First-principles data

According to r2SCAN+D3(BJ), GaIn3Te2S2 in No. 156 (+1.5% biaxial (0001) strain at constant perpendicular cell length) has a me* of 0.14 m_0.
Measurements on CsCdF3 (Pm-3m) find a bulk modulus of 63.31 GPa (cubic perovskite, 298 K, adiabatic, from single-crystal elastic constants, ultrasonic pulse). At the PET-MAD-S 1.6 (machine-learned potential) level, perovskite cesium cadmium fluoride shows a compression modulus of 62 GPa.
According to DFT-PBE, NbBiSr2O6 in No. 123 (at a pressure of 10 GPa) has an a of 4.176 angstrom, a lattice constant c of 8.293 angstrom, a ρ_calc of 6.579 g cm⁻³, an average nearest-neighbour interatomic distance of 2.196 angstrom, a minimum first-shell coordination distance d_min of Sr of 2.907 angstrom and a distance from strontium to the furthest atom in its first coordination sphere of 2.978 angstrom.
According to PBE+D3(BJ), Al4Se3S in No. 156 has a cell volume per atom of 23.7 Å³/atom.
When InSb (cubic, F-43m) is measured, the formation enthalpy is -30.5 kJ/mol (298 K). According to DFT (r2SCAN), wurtzite indium antimonide in No. 186 (remark: doubtful: it includes the strain energy of another functional's geometry) has a heat of formation of -0.23 eV/atom.
In the lab, unstrained Nb (Im-3m) shows a density of 8.55 g/cm³ (298 K). At the DFT-PBEsol level, Nb (niobium) ((001) biaxial strain, ε = +0.75%) shows a ρ_calc of 8.764 g cm⁻³, an average nearest-neighbour interatomic distance of 2.839 angstrom, a minimum first-shell coordination distance d_min of Nb of 2.839 angstrom, a distance from niobium to the furthest atom in its first coordination sphere of 2.839 angstrom and a relative change in the (001) interplanar spacing of -0.804 %.
According to PBE+D3(BJ), MoSSe in No. 186 (uniaxial [1-100] strain of +0.8%) (remark: doubtful) has a me* of 0.56 m_0.
At the DFT-PBEsol level, InH2F in No. 123 (-1.5% biaxial (001) strain at constant perpendicular cell length) shows an average nearest-neighbour interatomic distance of 1.929 angstrom, a minimum first-shell coordination distance d_min of In of 1.855 angstrom and a distance from indium to the furthest atom in its first coordination sphere of 1.855 angstrom.
According to DFT-PBE, an atomically thin sheet of Re2TaS5Se (+2.4% in-plane uniaxial strain perpendicular to the shortest lattice vector, other dimensions fixed) has an average nearest-neighbour interatomic distance of 2.422 angstrom, a height difference Δz between the highest and lowest atoms of 3.229 angstrom, a minimum first-shell coordination distance d_min of Se of 2.540 angstrom and a distance from selenium to the furthest atom in its first coordination sphere of 2.577 angstrom.
According to DFT-PBEsol, AgZr2C in No. 194 ((0001) biaxial strain, ε = -0.5%) has a D(E) averaged from about 0.2 eV below to about 0.2 eV above EF of 0.787 states/eV per atom, an E_strained − E_unstrained of 0.659 meV/atom and a half-trace of the in-plane stress tensor (compression negative) of -1.352 GPa.
Experiment gives MgTa2O6 (P42/mnm) an optical gap of 4.28 eV (at an unstated temperature, from the absorption edge in transmission, on a single crystal). According to DFT-PBEsol, trirutile magnesium tantalate (uniaxial [001] strain of +2.4%) has a theoretical band gap of 2.87 eV.
At the DFT (LDA) level, ZnMg2O3 in No. 156 ((0001) biaxial strain, ε = +0.8%) shows an a of 3.265 angstrom, a lattice constant c of 14.98 angstrom, a ρ_calc of 3.890 g cm⁻³, an average nearest-neighbour interatomic distance of 1.957 angstrom, a minimum first-shell coordination distance d_min of O of 1.948 angstrom and a distance from oxygen to the furthest atom in its first coordination sphere of 1.981 angstrom.
Experiment gives Si3N4 (phase not stated) a shear modulus of 122 GPa and a Young's modulus of 310 GPa (bulk ball). According to DFT-PBEsol, willemite-II Si3N4 in I-43d has a polycrystalline shear modulus in the Voigt-Reuss-Hill approximation of 146.3 GPa, an E_VRH of 369.9 GPa, a C11 of 374.4 GPa, a C12 of 204.4 GPa and a C44 of 210.5 GPa.
According to PBE+D3(BJ), VGaS2Se2 in No. 115 ((001) biaxial strain, ε = -3%) has an a of 3.421 angstrom, a lattice constant c of 11.61 angstrom, a ρ_calc of 4.186 g cm⁻³, an average nearest-neighbour interatomic distance of 2.297 angstrom, a minimum first-shell coordination distance d_min of Ga of 2.390 angstrom and a distance from gallium to the furthest atom in its first coordination sphere of 2.390 angstrom.
According to DFT (LDA), CdSnSbBi in No. 25 (remark: doubtful: it relaxed to a cell whose proportions differ from the given one's by over 8%; without LO-TO splitting) has a highest Γ-point phonon frequency of 119 cm-1.
At the PBE+D3(BJ) level, SnHfS4 in No. 164 (at a pressure of 2 GPa) (remark: without LO-TO splitting) shows a highest Γ-point phonon frequency of 364 cm-1.